{"formula": "TaSi", "sg": "P4/nmm", "xc": "r²SCAN", "density [g/cm³]": 11.14, "cohesive energy [eV/atom]": 6.63, "states at Fermi level [per eV per atom]": 0.428}
{"formula": "PrCr2Si2C", "sg": "P4/mmm", "xc": "r2SCAN+rVV10", "formation energy [eV/atom]": -0.43}
{"formula": "Y4GeTe4", "sg": "C2/m", "xc": "r2SCAN+rVV10", "density [g/cm³]": 5.55, "energy above competing phases [meV/atom]": -7, "cohesive energy [eV/atom]": 5.06}
{"formula": "DyGa", "sg": "Cmcm", "xc": "r²SCAN", "remark": "4f moments left out", "net magnetic moment [μB/atom]": 0.12}
{"formula": "scheelite-type BaWO4", "sg": "I41/a", "xc": "TASK", "calculated band gap [eV]": 5.86}
{"formula": "Co8Al", "sg": "I4/mmm", "xc": "r²SCAN", "mean energy of a set of vacancies [eV]": 1.72}
{"formula": "Ba8Bi15NbO48", "sg": "P312", "xc": "r²SCAN", "calculated band gap [eV]": 1.90}
{"formula": "GaAlAsP", "sg": "I212121", "xc": "a search for surface states (r2SCAN)", "remark": "may differ on a face or cut of like energy", "calculated reach of empty surface states into the gap [eV]": 0.45, "calculated reach of filled surface states into the gap [eV]": 0.00, "calculated part of the gap that surface states fill [eV]": 0.45}
{"formula": "lithium aluminum telluride", "sg": "I-42d", "xc": "r2SCAN+rVV10", "net magnetic moment [μB/atom]": 0.00}
{"formula": "Cu2SnSeS2", "sg": "Cmc21", "case": "(100) facet", "xc": "r2SCAN+rVV10", "remark": "about 0.3 eV more on a face of like energy", "semilocal electron affinity [eV]": 4.77, "semilocal ionisation energy [eV]": 4.90}
{"formula": "δ′-dititanium nitride", "xc": "r²SCAN", "surface energy of the lowest termination of the easiest face [J/m²]": 2.06, "work function of the lowest termination of the easiest face [eV]": 3.58}
{"formula": "NiAs-type chromium antimonide", "case": "(11-24) facet", "xc": "r²SCAN", "work function [eV]": 4.45}
{"formula": "KLiF2", "sg": "P4/nmm", "xc": "r2SCAN+rVV10", "calculated band gap [eV]": 7.62}
{"formula": "SrLaTa2O3N3", "sg": "P1", "xc": "r²SCAN", "volume [Å³/atom]": 13.2}
{"formula": "Ba8Sr23RhO32", "sg": "Pmmm", "xc": "PBE0", "density [g/cm³]": 5.37, "energy above competing phases [meV/atom]": 79}
{"formula": "Zn2GaPN4", "sg": "Pmn21", "xc": "r2SCAN+rVV10", "formation energy [eV/atom]": -0.64}
{"formula": "Ca3Ti2O7", "sg": "I4/mmm", "xc": "r2SCAN+rVV10", "shear modulus [GPa]": 99, "Young's modulus [GPa]": 250}
{"formula": "SrAl4", "sg": "I4/mmm", "case": "(101) facet", "observed": "SrAl4 (body-centred tetragonal, I4/mmm): work function = 3.05 eV (film, (001) face, UPS secondary electron cutoff)", "xc": "r2SCAN+rVV10", "work function [eV]": 3.01}
{"formula": "Mn2VAl", "sg": "Fm-3m", "observed": "ordered moment = 1.5 μB (L21, for Mn, 298 K, neutron powder diffraction), saturation moment per atom = 0.485 μB (L21, 5 K)", "xc": "r²SCAN", "largest atomic moment [μB]": 3.29, "magnetisation [T]": 0.88, "size of the spin polarisation at Fermi level [%]": 12}
{"formula": "FeCo6Ga3", "sg": "P21/m", "xc": "r²SCAN", "bulk modulus [GPa]": 191}
{"formula": "Ru2O5", "sg": "C2/c", "case": "(310) facet", "xc": "r²SCAN", "surface energy [J/m2]": 1.17}
{"formula": "Nb4O5", "sg": "Cmmm", "xc": "r2SCAN+rVV10", "net magnetic moment [μB/atom]": 0.00}
{"formula": "Mg4NiRh3", "sg": "R-3m", "xc": "r²SCAN", "net magnetic moment [μB/atom]": 0.00}
{"formula": "Zr3CuN", "sg": "Cmcm", "xc": "r²SCAN", "formation energy [eV/atom]": -0.95}